Task: estimate the PBEsol result for NiPt (space group R$\bar{3}$m).
Answer: density of electronic states g(E) within roughly 0.2 eV on either side of the Fermi level 1.545 states/eV per atom, average electron speed at the Fermi level 3.222 10⁵ m/s, spin polarization ratio near the Fermi energy -68.88 % and largest local magnetic moment (spin contribution) 0.830 μB
Experimentally, Ni0.5Pt0.5 (alloy, Fm-3m) has an ordered moment of 0.28 μB (for Ni, magnetic diffuse neutron scattering).

Task: estimate the GFN1-xTB (tight binding) result for ordered Sn$_{0.1}$Si$_{0.4}$Ge$_{0.5}$ (space group R3m) ((0001) biaxial strain, ε = -2%).
Answer: density of electronic states g(E) within roughly 0.2 eV on either side of the Fermi level 0.096 states/eV per atom

Task: estimate the PBEsol result for Pb$_{2}$BiNbO$_{6}$ (space group P4/mmm) (P = 4 GPa).
Answer: average volume per atom 14.5 Å3/atom

Q: What does SevenNet-0 (machine-learned potential) give for LiInF$_{2}$ (space group P4/mmm) (remark: without LO-TO splitting)?
A: The highest-frequency Γ mode without LO–TO splitting is 132 cm-1.

Q: What does PBE+D3(BJ) give for MoSeTe (space group P$\bar{3}$m1) ((0001) biaxial strain, ε = -3.6%)?
A: The frequency of the lowest Γ-point optical mode (negative values denote imaginary frequencies) is 31.76 cm-1.

Q: What does LDA give for SrCuNiAs$_{2}$ (space group I$\bar{4}$m2) (+1.5% axial strain in the [100] direction) (remark: doubtful: it includes the strain energy of another functional's geometry)?
A: The ΔE vs. the undeformed cell is 4.555 meV atom⁻¹.

Task: estimate the PBE result for Sr2TiSnO6 (space group Fm-3m) (+2% uniaxial strain along [110]).
Answer: calculated smallest direct gap 3.081 eV

Task: estimate the rev-vdW-DF2 result for Sn$_{2}$Ga$_{2}$Te$_{5}$ (space group P$\bar{3}$m1) (lattice fixed to that of Ge$_{2}$Ga$_{2}$Te$_{5}$) (remark: doubtful).
Answer: density of electronic states g(E) within roughly 0.2 eV on either side of the Fermi level 0.473 states/eV per atom

Q: What does LDA give for PbAl$_{2}$ZrO$_{6}$ (space group P4/mmm) (remark: doubtful: it includes the strain energy of another functional's geometry)?
A: The formation enthalpy is -2.87 eV per atom.

Task: estimate the PBE result for Ti2PdNiSi4 (space group Pm) (remark: doubtful).
Answer: density of electronic states g(E) within roughly 0.2 eV on either side of the Fermi level 0.325 states/eV per atom

Task: estimate the rigid-ion Morse (force field) result for rutile-type ZrO2 (space group P42/mnm).
Answer: K$_{0}$ 264 GPa
As measured, ZrO2 (phase not stated) has a bulk modulus of 212 GPa.

Q: What does HSE06+D3(BJ) give for LaAgOTe (space group P3m1)?
A: The calculated energy band gap is 0.38 eV.

Task: estimate the LDA result for a 2D slab of CdSiS$_{3}$.
Answer: density of electronic states g(E) within roughly 0.2 eV on either side of the Fermi level 0.322 states/eV per atom

Task: estimate the r2SCAN result for Pd$_{5}$IrGeSi$_{2}$ (space group Amm2) (under biaxial strain of +3% in the (010) plane, other dimensions fixed).
Answer: average nearest-neighbour interatomic distance 2.444 Å, shortest Si–neighbor distance in the first coordination shell 2.329 Å and d$_{max}$ from Si to its first coordination shell 3.160 Å

Task: estimate the PBEsol result for In$_{6}$PNAs$_{4}$ (space group Pmm2) (under biaxial strain of +2.4% in the (001) plane, other dimensions fixed).
Answer: average nearest-neighbour interatomic distance 2.486 Å, shortest As–neighbor distance in the first coordination shell 2.638 Å and d$_{max}$ from As to its first coordination shell 2.720 Å

Q: What does PBE give for InBN2 (space group P-4m2) (+1.5% uniaxial strain along [110])?
A: The average lateral strain is -0.456 %.